Simulation summary

* Li2FeO2 [C2/m]: r²SCAN+U formation energy -1.8 eV/atom
* B4As3P [Pmn21]: r²SCAN+rVV10 formation energy -0.2 eV/atom
* Cs2Au2TiTe4 [P42/mcm]: r²SCAN+rVV10 formation energy -0.8 eV/atom
* Mg2HfTiO6 [R3]: r²SCAN+U shear modulus of elasticity 85 GPa, Young's modulus (Y) 219 GPa
* Zr3Si2As4 [Pnma]: RPBE (remark: −0.54 eV on another face) RPBE-calculated hydrogen adsorption energy ΔE_H* -0.23 eV
* triiron tetraselenide [Fd-3m]: r2SCAN magnetic moment per atom 0.6 μB/atom; vs observed: Fe3Se4 (C2/m): saturation moment per atom 0.09857 μB (experimental value quoted from Adachi 1961)
* NiCuGa3 [P3m1], (10-10) surface, no spin: r2SCAN specific surface energy 1.1 J m-2
* Na2Pd2In [Immm]: r²SCAN+rVV10 atomic volume 21 Å³/atom
* Ni3Ge2Si [P21/c]: r2SCAN atomic volume 13 Å³/atom
* rhombohedral C60 polymer (C) [R-3m]: HSE06+D3 magnetic moment per atom 0.0 μB/atom
* ZnBeSe2 [I-42d], (110) surface: r2SCAN specific surface energy 0.5 J m-2
* BeZn5P4 [Pmmn]: r2SCAN formation energy -0.3 eV/atom